First-principles data

Task: estimate the hybrid DFT (HSE06) result for hexagonal BCRu2 (#187) (superlattice with a 1 + 1 repeat) (remark: doubtful: it includes the strain energy of another functional's geometry).
Answer: energy of formation -0.01 eV/atom

Task: estimate the DFT (r2SCAN) result for Ba2ZnHgO4 (P2/m) (1 + 1 superlattice) (remark: doubtful: two programs disagree under PBEsol).
Answer: mean distance from Hg to its 2 nearest neighbours 1.971 Å

Q: What does PET-OMAD-S (machine-learned potential) give for ZnCN2 (R-3m)?
A: The volume is 10.5 Å³/atom.
Experiment gives ZnCN2 (I-42d) a volume of 13.16 Å³/atom (293 K, diffraction).

Task: estimate the DFT (r2SCAN) result for monoclinic NbO8TaY2 (#13) (superlattice with a 2 + 2 repeat).
Answer: onset of strong absorption (10 per μm) 4.695 eV, reflectance at 589 nm 14.15 %, refractive index at 589 nm 2.206, extinction coefficient at 589 nm 0.000, refractive index at 193 nm 2.425 and extinction coefficient at 193 nm 0.905